| Compound | Symmetry | System | expt. | Theory | Remark | Result |
|---|---|---|---|---|---|---|
| Ga2Mo2HfSc | Amm2 | under uniaxial strain of +3% in the [010] direction | - | DFT (PBEsol) | - | lattice constant a 8.610 Å; lattice constant b 5.388 Å; lattice constant c 8.976 Å; density 8.850 g/cm³; mean distance to the nearest neighbour 2.716 Å; shortest distance from Mo to its first shell of neighbours 2.539 Å |
| Bi4CrMo | C2 | under uniaxial strain of +2% in the [001] direction | - | DFT (PBEsol) | - | lattice constant a 12.45 Å; lattice constant b 6.714 Å; lattice constant c 9.577 Å; density 10.68 g/cm³; mean distance to the nearest neighbour 2.794 Å; shortest distance from Mo to its first shell of neighbours 2.777 Å |
| Sn5OSe4 | I4/mmm | - | - | DFT (PBEsol) | - | lattice constant a 4.126 Å; lattice constant c 28.70 Å; density 6.289 g/cm³; mean distance to the nearest neighbour 2.712 Å |
| SnTiZr2Te8 | P2/m | under uniaxial strain of +2% in the [100] direction | - | PBE+D3(BJ) | - | lattice constant a 6.526 Å; lattice constant b 7.894 Å; lattice constant c 6.771 Å; density 6.522 g/cm³; mean distance to the nearest neighbour 2.821 Å; shortest distance from Te to its first shell of neighbours 2.746 Å |
| ordered In0.25Ga0.75Te | P3m1 | +1% (0001) biaxial strain | - | PBE+D3(BJ) | - | lattice constant a 4.165 Å; lattice constant c 16.81 Å; density 5.487 g/cm³; mean distance to the nearest neighbour 2.634 Å; shortest distance from Ga to its first shell of neighbours 2.454 Å; longest distance from Ga to its first shell of neighbours 2.710 Å |
| Mo2WS6 | Cm | under uniaxial strain of +1.5% in the [010] direction | - | PBE+D3(BJ) | - | lattice constant a 12.10 Å; lattice constant b 3.201 Å; lattice constant c 9.429 Å; density 6.029 g/cm³; mean distance to the nearest neighbour 2.397 Å; shortest distance from Mo to its first shell of neighbours 2.392 Å |
| K2SrCdSb2 | Pmc21 | - | a = 4.932, b = 9.81, c = 8.191 Å (X-ray diffraction, on the paper's own axes) | DFT (PBEsol) | - | lattice constant a 4.916 Å; lattice constant b 9.801 Å; lattice constant c 8.144 Å; density 4.416 g/cm³; mean distance to the nearest neighbour 3.159 Å |
| Sn5Ge6Si3 | R3m | -1.5% (0001) biaxial strain | - | DFT (PBEsol) | - | lattice constant a 4.138 Å; lattice constant c 72.46 Å; density 5.162 g/cm³; mean distance to the nearest neighbour 2.498 Å; shortest distance from Sn to its first shell of neighbours 2.556 Å; longest distance from Sn to its first shell of neighbours 2.821 Å |
| Pt3IrGeSi3 | Pm | - | - | DFT (PBE) | - | lattice constant a 5.612 Å; lattice constant b 3.633 Å; lattice constant c 6.065 Å; density 12.55 g/cm³; mean distance to the nearest neighbour 2.433 Å; β of the conventional cell 90.42 ° |
| TiMg2SiO6 | Cm | - | - | r2SCAN meta-GGA | doubtful | lattice constant a 12.84 Å |
| α-MnTe | P6_3/mmc | - | a = 4.143 Å (α, NiAs type, 293 K), density 6 g/cm³ (hexagonal, 298 K) | DFT (PBE) | not the ground state | lattice constant a 4.223 Å; lattice constant c 5.912 Å; density 6.639 g/cm³; mean distance to the nearest neighbour 2.851 Å |
| BiSbTe3 | R3m | - | - | PBE+D3(BJ) | - | lattice constant a 4.330 Å; lattice constant c 30.04 Å; density 7.285 g/cm³; mean distance to the nearest neighbour 3.063 Å |
| HfZrV2Si2Ge2 | Pmm2 | -0.75% uniaxial strain along [001] | - | DFT (PBEsol) | - | lattice constant a 3.977 Å; lattice constant b 13.51 Å; lattice constant c 4.719 Å; density 7.505 g/cm³; mean distance to the nearest neighbour 2.626 Å; shortest distance from Zr to its first shell of neighbours 2.703 Å |
| YInN2 | P4/mmm | -1% biaxial strain in the (001) plane | - | DFT (PBEsol) | - | lattice constant a 3.338 Å; lattice constant c 4.803 Å; density 7.189 g/cm³; mean distance to the nearest neighbour 2.361 Å; shortest distance from N to its first shell of neighbours 2.361 Å; longest distance from N to its first shell of neighbours 2.401 Å |
| VMo2WTe8 | Pm | - | - | PBE+D3(BJ) | - | lattice constant a 6.313 Å; lattice constant b 3.461 Å; lattice constant c 13.04 Å; density 8.457 g/cm³; mean distance to the nearest neighbour 2.709 Å; β of the conventional cell 94.09 ° |
| SnPbSSe | P4/mmm | under uniaxial strain of +1% in the [110] direction | - | DFT-LDA | - | lattice constant a 4.176 Å; lattice constant c 5.888 Å; density 7.067 g/cm³; mean distance to the nearest neighbour 2.937 Å; shortest distance from Pb to its first shell of neighbours 2.937 Å; longest distance from Pb to its first shell of neighbours 2.969 Å |
| WBiO4 | I41/a | - | - | DFT (PBEsol) | - | lattice constant a 5.331 Å; lattice constant c 11.43 Å; density 9.337 g/cm³; mean distance to the nearest neighbour 1.945 Å |
| VTaSe5 | Pm | - | - | PBE+D3(BJ) | - | lattice constant a 6.317 Å; lattice constant b 3.760 Å; lattice constant c 7.579 Å; density 5.848 g/cm³; mean distance to the nearest neighbour 2.384 Å; β of the conventional cell 98.62 ° |
| ordered In0.5Sc0.5N | P3m1 | at 12 GPa | - | DFT (PBEsol) | - | lattice constant a 3.645 Å; lattice constant c 4.537 Å; density 5.972 g/cm³; mean distance to the nearest neighbour 2.105 Å; shortest distance from N to its first shell of neighbours 2.105 Å; longest distance from N to its first shell of neighbours 2.268 Å |
| Ba2HfO4 | I4/mmm | - | - | DFT (PBEsol) | - | lattice constant a 4.144 Å; lattice constant c 13.44 Å; density 7.441 g/cm³; mean distance to the nearest neighbour 2.243 Å; shortest distance from O to its first shell of neighbours 2.072 Å; longest distance from O to its first shell of neighbours 2.093 Å |
| Zn3HgCdS5 | R3m | - | - | r2SCAN meta-GGA | - | lattice constant a 3.932 Å; lattice constant c 49.06 Å; density 5.077 g/cm³; mean distance to the nearest neighbour 2.386 Å; shortest distance from Cd to its first shell of neighbours 2.498 Å; longest distance from Cd to its first shell of neighbours 2.515 Å |
| ε-Ti2N | - | - | a = 4.94, c = 3.03 Å (ε, tetragonal), density 4.91 g/cm³ (X-ray density) | DFT (PBE) | - | lattice constant a 4.953 Å; lattice constant c 3.033 Å; density 4.898 g/cm³; mean distance to the nearest neighbour 2.079 Å; shortest distance from Ti to its first shell of neighbours 2.079 Å; longest distance from Ti to its first shell of neighbours 2.080 Å |
| Cu5Ag2Co | P3m1 | under uniaxial strain of -0.75% in the [1-100] direction | - | DFT (PBE) | - | lattice constant a 2.665 Å; lattice constant c 17.41 Å; density 9.138 g/cm³; mean distance to the nearest neighbour 2.577 Å; shortest distance from Co to its first shell of neighbours 2.536 Å; longest distance from Co to its first shell of neighbours 2.780 Å |
| Sn3PO4F3 | R3 | +1% biaxial strain in the (0001) plane | unstrained Sn3PO4F3 (R3): a = 11.87, c = 4.69 Å (diffraction) | DFT (PBE) | - | lattice constant a 12.45 Å; lattice constant c 4.718 Å; density 3.998 g/cm³; mean distance to the nearest neighbour 1.862 Å; shortest distance from F to its first shell of neighbours 2.116 Å; longest distance from F to its first shell of neighbours 2.325 Å |
| In3Sn | Cmmm | -0.75% biaxial strain in the (010) plane | - | DFT (PBE) | - | lattice constant a 7.160 Å; lattice constant b 9.127 Å; lattice constant c 3.354 Å; density 7.019 g/cm³; mean distance to the nearest neighbour 3.350 Å; shortest distance from In to its first shell of neighbours 3.350 Å |
| SnGe2N4 | R3m | +0.8% biaxial strain in the (0001) plane | - | DFT (PBE) | - | lattice constant a 6.116 Å; lattice constant c 14.99 Å; density 6.564 g/cm³; mean distance to the nearest neighbour 2.012 Å; shortest distance from N to its first shell of neighbours 1.960 Å; longest distance from N to its first shell of neighbours 2.164 Å |
| W2Mo2S7Se | Pm | - | - | PBE+D3(BJ) | - | lattice constant a 5.484 Å; lattice constant b 3.169 Å; lattice constant c 12.21 Å; density 6.750 g/cm³; mean distance to the nearest neighbour 2.411 Å; β of the conventional cell 90.04 ° |
| VSn2S4Se2 | P3m1 | - | - | PBE+D3(BJ) | - | lattice constant a 3.597 Å; lattice constant c 17.37 Å; density 4.900 g/cm³; mean distance to the nearest neighbour 2.541 Å |
| NbZr2O6 | P-3m1 | +2% (0001) biaxial strain | - | DFT (PBE) | - | lattice constant a 3.654 Å; lattice constant c 8.550 Å; density 6.239 g/cm³; mean distance to the nearest neighbour 2.166 Å; shortest distance from Nb to its first shell of neighbours 2.118 Å; longest distance from Nb to its first shell of neighbours 2.200 Å |
| CdZnTiSe4 | I-4 | -1.5% biaxial strain in the (001) plane | - | DFT (PBEsol) | - | lattice constant a 5.484 Å; lattice constant c 11.58 Å; density 5.165 g/cm³; mean distance to the nearest neighbour 2.436 Å; shortest distance from Se to its first shell of neighbours 2.395 Å; longest distance from Se to its first shell of neighbours 2.627 Å |
| Cr3AsF12 | Im-3m | - | - | PBE+U | - | lattice constant a 7.882 Å |
| ordered Zr0.5Ti0.5O2 | Cmmm | - | Zr0.5Ti0.5O2 (orthorhombic, Pbcn): density 5.15 g/cm³ (theoretical density from unit cell) | DFT-LDA | - | lattice constant a 6.589 Å; lattice constant b 6.650 Å; lattice constant c 3.085 Å; density 4.989 g/cm³; mean distance to the nearest neighbour 1.969 Å; shortest distance from Zr to its first shell of neighbours 2.056 Å |